DFT (LDA) gives Hf₂SiN₄ (Pm, monoclinic) a mass density of 7.527 g/cm³, an average nearest-neighbor distance of 1.871 Å, a lattice parameter along the a axis of 8.068 Å, a b-axis length of 3.254 Å, a c of 8.240 Å and a conventional unit-cell parameter β of 115.9 degrees.

DFT-PBE predicts that LaCo₂BP (Cmcm, orthorhombic) has a ΔH_f of -0.55 eV atom⁻¹.

SevenNet-0 (machine-learned potential) predicts that La₂NiSiO₆ (P4/mmm, tetragonal) (remark: without LO-TO splitting) has a top zone-centre optical mode of 828 cm^-1.

DFT-PBE gives HfSi₂N₄ (Cc, monoclinic) a computed lowest direct band-gap energy E_dir of 2.040 eV.

DFT (LDA) gives CdSn3Se4 (P4mm) (remark: doubtful) a DOS near E_F (about ±0.2 eV) of 0.257 states/eV per atom.

DFT-PBEsol predicts that zinc-blende Si₀.₅Ge₀.₅ has a lattice parameter along the a axis of 5.557 Å, a mass density of 3.898 g/cm³ and an average nearest-neighbor distance of 2.406 Å.

DFT (LDA) predicts that SbB2N3 (P63/mmc) (remark: doubtful: it includes the strain energy of another functional's geometry) has a ΔH_f of 0.40 eV atom⁻¹.

DFT-PBE predicts that ordered Ge₀.₅Sn₀.₅O (P4mm, tetragonal) has a conduction-band effective mass of 0.27 m₀.

PET-OMat-S (machine-learned potential) gives Pt₂Pd₃RuSi₃ (Pm, monoclinic) a V/N of 14.6 A^3/atom.

PET-MAD-S 1.6 (machine-learned potential) predicts that SnS2 (Fd-3m) has a V/N of 23.6 A^3/atom.

DFT-PBEsol gives Fe₃CoB₄ (Imm2, orthorhombic) a mass density of 7.222 g/cm³, an average nearest-neighbor distance of 1.950 Å, a lattice parameter along the a axis of 2.893 Å, a b-axis length of 2.915 Å, a c of 14.71 Å and a mean distance between the cobalt site and the 7 closest atoms of 2.097 Å.

MS2 predicts that Ni4GeSi (P-6m2) (remark: doubtful: it includes the strain energy of another functional's geometry) has a ΔH_f of -0.36 eV atom⁻¹.

DFT-PBE predicts that Hf₄Ti₄Si₅ (Cmmm, orthorhombic) (+3% biaxial strain in the (001) plane) has a DOS near E_F (about ±0.4 eV) of 0.986 states/eV per atom, an E_strain of 16.03 meV/atom and an average in-plane stress (tensile positive) of 4.292 GPa.

DFT-PBE gives La₃AgSiS₇ (P6₃, hexagonal) (-1.5% biaxial strain in the (0001) plane, other dimensions held) (remark: doubtful) a m_h* (harmonic average over directions) of 1.139 m₀.

DFT-PBEsol predicts that Pb2TiNbO6 (P4/mmm) (-1.5% uniaxial strain along [110]) has an average lateral strain of 0.549 %.

PBE0@PBE predicts that a 2D sheet of germanium monosulfide (GeS) (-2.4% biaxial strain in its plane) has a computed bandgap energy of 2.96 eV.

MACE-MPA-0 (machine-learned potential) gives MnFe₅ (P3̄m1, trigonal) (+1.5% biaxial strain in the (0001) plane, other dimensions held) an E_strain of 5.951 meV/atom and an average in-plane stress (tensile positive) of 5.444 GPa.

MACE-MPA-0 (machine-learned potential) predicts that MnCo₄ (R3̄m, rhombohedral) has a V/N of 10.8 A^3/atom.

PET-OMat-S (machine-learned potential) gives BaNaAgSnSe4 (C2) (at 4 GPa) a V/N of 26.6 A^3/atom.

r2SCAN+rVV10 gives Ge₂VSbTe₅ (P3m1, trigonal) a computed bandgap energy of 0.00 eV.

PBE0 predicts that ordered AlAs₀.₅P₀.₅ (R3m, rhombohedral) (+0.5% biaxial strain in the (11-20) plane) has a computed bandgap energy of 2.63 eV.

DFT (r2SCAN) gives Pt₃Ni₃GeSi₂ (I4̄m2, tetragonal) (remark: doubtful: it includes the strain energy of another functional's geometry) a ΔH_f of -0.50 eV atom⁻¹.

PBE+U predicts that Ta₃SbO₁₀ (Pm, monoclinic) has a conduction-band effective mass of 0.97 m₀.

In the lab, unstrained ZrSiO4 (I41/amd) shows a volume of 10.93 Å³/atom (diffraction). DFT-PBEsol predicts that zircon (ZrSiO₄) (+1% biaxial strain in the (100) plane) has a V/N of 11.1 A^3/atom.